First-principles data

| crystal | symmetry | system | experimental value | theory | remark | result |
|---|---|---|---|---|---|---|
| fcc copper | - | +3% axial strain along [111] at fixed cross-section | unstrained Cu (Fm-3m): resistivity = 1.724 μΩ cm (293 K), electron–phonon coupling constant = 0.08 (femtosecond pump-probe reflectivity); unstrained Cu (fcc, Fm-3m): resistivity = 1.71 μΩ cm (300 K) | PBEsol | - | basal-plane resistivity due to electron-phonon scattering at 300 K 1.796 uOhm cm; 300 K lattice-scattering resistivity along c 1.897 uOhm cm; electron-phonon coupling parameter 0.128; electron mean free path at 300 K 37.54 nm |
| CMoV | P3m1, No. 156 | - | - | r2SCAN | - | basal-plane resistivity due to electron-phonon scattering at 300 K 14.09 uOhm cm; 300 K lattice-scattering resistivity along c 10.41 uOhm cm; electron-phonon coupling parameter 0.342; electron mean free path at 300 K 7.834 nm |
| AlB2-type tantalum diboride | P6/mmm, No. 191 | - | resistivity = 14 μΩ cm (298 K, probably sintered sample), resistivity = 37.4 μΩ cm (293 K) | r2SCAN | - | basal-plane resistivity due to electron-phonon scattering at 300 K 11.69 uOhm cm; 300 K lattice-scattering resistivity along c 11.72 uOhm cm; electron-phonon coupling parameter 1.116; electron mean free path at 300 K 5.579 nm |
| CMo2N2Ta | P3m1, No. 156 | - | - | r2SCAN | - | basal-plane resistivity due to electron-phonon scattering at 300 K 30.75 uOhm cm; 300 K lattice-scattering resistivity along c 42.12 uOhm cm; electron-phonon coupling parameter 0.639; electron mean free path at 300 K 5.243 nm |
| hcp Y | P63/mmc | - | resistivity = 72 μΩ cm (α, hcp, in the basal plane, 298 K) | PBEsol | doubtful | basal-plane resistivity due to electron-phonon scattering at 300 K 70.96 uOhm cm |
| NbP (niobium phosphide) | P-6m2, No. 187 | - | NbP (I41md): resistivity = 73 μΩ cm (300 K) | PBEsol | - | basal-plane resistivity due to electron-phonon scattering at 300 K 32.79 uOhm cm; 300 K lattice-scattering resistivity along c 16.69 uOhm cm; electron-phonon coupling parameter 0.126; electron mean free path at 300 K 17.97 nm |
| InAlP2 | R-3m | on the lattice of InGaP2 | - | PBEsol | - | basal-plane resistivity due to electron-phonon scattering at 300 K 58.02 uOhm cm; 300 K lattice-scattering resistivity along c 41.69 uOhm cm; electron-phonon coupling parameter 1.256; electron mean free path at 300 K 2.611 nm |
| AgAl3 | I4/mmm, No. 139 | - | - | PBEsol | - | basal-plane resistivity due to electron-phonon scattering at 300 K 6.157 uOhm cm; 300 K lattice-scattering resistivity along c 6.849 uOhm cm; electron-phonon coupling parameter 0.536; electron mean free path at 300 K 10.97 nm |
| HfN4TaZr2 | P-6m2, No. 187 | cell parameters taken from Zr2TaNbN4 | - | PBEsol | - | basal-plane resistivity due to electron-phonon scattering at 300 K 51.64 uOhm cm; 300 K lattice-scattering resistivity along c 14.30 uOhm cm; electron-phonon coupling parameter 0.622; electron mean free path at 300 K 5.370 nm |
| NbTa3 | P4/mmm, No. 123 | cell parameters taken from NbMo3 | - | PBEsol | - | basal-plane resistivity due to electron-phonon scattering at 300 K 10.33 uOhm cm; 300 K lattice-scattering resistivity along c 10.01 uOhm cm; electron-phonon coupling parameter 0.894; electron mean free path at 300 K 4.306 nm |
| CHfZr | R3m, No. 160 | - | - | r2SCAN | - | basal-plane resistivity due to electron-phonon scattering at 300 K 25.47 uOhm cm; 300 K lattice-scattering resistivity along c 47.32 uOhm cm; electron-phonon coupling parameter 0.494; electron mean free path at 300 K 5.317 nm |
| hexagonal niobium diboride | - | ε_[0001] = -0.5%, uniaxial | unstrained NbB2 (AlB2 type, P6/mmm): resistivity = 32 μΩ cm (298 K); unstrained NbB2 (P6/mmm): electron–phonon coupling constant = 0.36 (polycrystal, by McMillan's formula, McMillan formula from calorimetric Tc and Debye temperature); unstrained NbB2 (hexagonal, P6/mmm): resistivity = 32 μΩ cm | PBEsol | - | basal-plane resistivity due to electron-phonon scattering at 300 K 8.548 uOhm cm; 300 K lattice-scattering resistivity along c 8.102 uOhm cm; electron-phonon coupling parameter 0.686; electron mean free path at 300 K 7.874 nm |
| C2TaZr | P4/mmm, No. 123 | superlattice with a 1 + 1 repeat | - | r2SCAN | - | basal-plane resistivity due to electron-phonon scattering at 300 K 22.82 uOhm cm; 300 K lattice-scattering resistivity along c 16.71 uOhm cm; electron-phonon coupling parameter 0.722; electron mean free path at 300 K 5.441 nm |
| 4H hexagonal elemental silver | - | at 7.5 gigapascals | Ag (Fm-3m) at ambient pressure: resistivity = 1.6 μΩ cm (bulk), electron–phonon coupling constant = 0.1 (point-contact (transport-like) lambda, free-electron model, point-contact spectroscopy); Ag (cubic, Fm-3m) at ambient pressure: resistivity = 1.59 μΩ cm (293 K) | PBEsol | - | basal-plane resistivity due to electron-phonon scattering at 300 K 1.592 uOhm cm; 300 K lattice-scattering resistivity along c 1.469 uOhm cm; electron-phonon coupling parameter 0.115; electron mean free path at 300 K 55.58 nm |
| blue gold (AuIn2) | - | biaxially strained by +1.6% in the (001) plane, cell otherwise fixed | unstrained AuIn2 (Fm-3m): resistivity = 8 μΩ cm (295 K, quoted from Jan et al.) | r2SCAN | - | basal-plane resistivity due to electron-phonon scattering at 300 K 8.992 uOhm cm; 300 K lattice-scattering resistivity along c 9.317 uOhm cm; electron-phonon coupling parameter 0.456; electron mean free path at 300 K 13.33 nm |
| NbN | P-62m | - | NbN (cubic, Fm-3m): resistivity = 58 μΩ cm; NbN (phase not stated): resistivity = 60 μΩ cm (293 K), electron–phonon coupling constant = 0.95 (femtosecond pump-probe reflectivity) | PBEsol | - | basal-plane resistivity due to electron-phonon scattering at 300 K 15.40 uOhm cm; 300 K lattice-scattering resistivity along c 16.73 uOhm cm; electron-phonon coupling parameter 0.160; electron mean free path at 300 K 22.65 nm |
| hcp magnesium metal | P63/mmc, No. 194 | - | resistivity = 4.5 μΩ cm (hexagonal, single crystal, in the basal plane, 298 K), resistivity = 3.77 μΩ cm (single crystal, along c, 291 K), electron–phonon coupling constant = 0.35 | PBEsol | - | basal-plane resistivity due to electron-phonon scattering at 300 K 3.985 uOhm cm; 300 K lattice-scattering resistivity along c 3.541 uOhm cm; electron-phonon coupling parameter 0.242; electron mean free path at 300 K 26.20 nm |
| NiAs-type scandium monotelluride | - | - | - | r2SCAN | - | basal-plane resistivity due to electron-phonon scattering at 300 K 62.78 uOhm cm; 300 K lattice-scattering resistivity along c 28.88 uOhm cm; electron-phonon coupling parameter 0.349; electron mean free path at 300 K 4.665 nm |
| NaZnGe | P4/nmm | on the lattice of NaAlGe | - | PBEsol | - | basal-plane resistivity due to electron-phonon scattering at 300 K 25.40 uOhm cm; 300 K lattice-scattering resistivity along c 103.6 uOhm cm; electron-phonon coupling parameter 0.784; electron mean free path at 300 K 5.580 nm |
| C3Hf2Nb2 | I4/mmm, No. 139 | cell parameters taken from Nb2W2C3 | - | PBEsol | - | basal-plane resistivity due to electron-phonon scattering at 300 K 44.22 uOhm cm; 300 K lattice-scattering resistivity along c 33.62 uOhm cm; electron-phonon coupling parameter 0.778; electron mean free path at 300 K 3.651 nm |
| CaF2-type cobalt disilicide | - | ε_[001] = -2%, uniaxial | unstrained CoSi2 (Fm-3m): resistivity = 17.2 μΩ cm (single crystal, 298 K, high residual resistivity from defects); unstrained CoSi2 (fluorite, Fm-3m): resistivity = 15 μΩ cm (298 K, approximate) | r2SCAN | - | basal-plane resistivity due to electron-phonon scattering at 300 K 8.725 uOhm cm; 300 K lattice-scattering resistivity along c 9.260 uOhm cm; electron-phonon coupling parameter 0.386; electron mean free path at 300 K 11.13 nm |
| hexagonal close-packed calcium | - | relaxed from hcp | Ca (Fm-3m): resistivity = 3.6 μΩ cm (273 K); Ca (fcc, Fm-3m): resistivity = 3.43 μΩ cm (273 K) | r2SCAN | - | basal-plane resistivity due to electron-phonon scattering at 300 K 9.188 uOhm cm; 300 K lattice-scattering resistivity along c 7.287 uOhm cm; electron-phonon coupling parameter 0.140; electron mean free path at 300 K 25.45 nm |
| Pd (palladium) | Fm-3m, No. 225 | under biaxial strain of -3% in the (001) plane | unstrained Pd (Fm-3m): resistivity = 10.8 μΩ cm (293 K); unstrained Pd (fcc, Fm-3m): resistivity = 10.5 μΩ cm (273 K, conductivity) | PBEsol | - | basal-plane resistivity due to electron-phonon scattering at 300 K 8.131 uOhm cm; 300 K lattice-scattering resistivity along c 7.810 uOhm cm; electron-phonon coupling parameter 0.370; electron mean free path at 300 K 7.205 nm |
| α-tantalum hemicarbide | P-3m1, No. 164 | - | resistivity = 49 μΩ cm (293 K) | r2SCAN | - | basal-plane resistivity due to electron-phonon scattering at 300 K 15.22 uOhm cm; 300 K lattice-scattering resistivity along c 12.02 uOhm cm; electron-phonon coupling parameter 0.195; electron mean free path at 300 K 17.73 nm |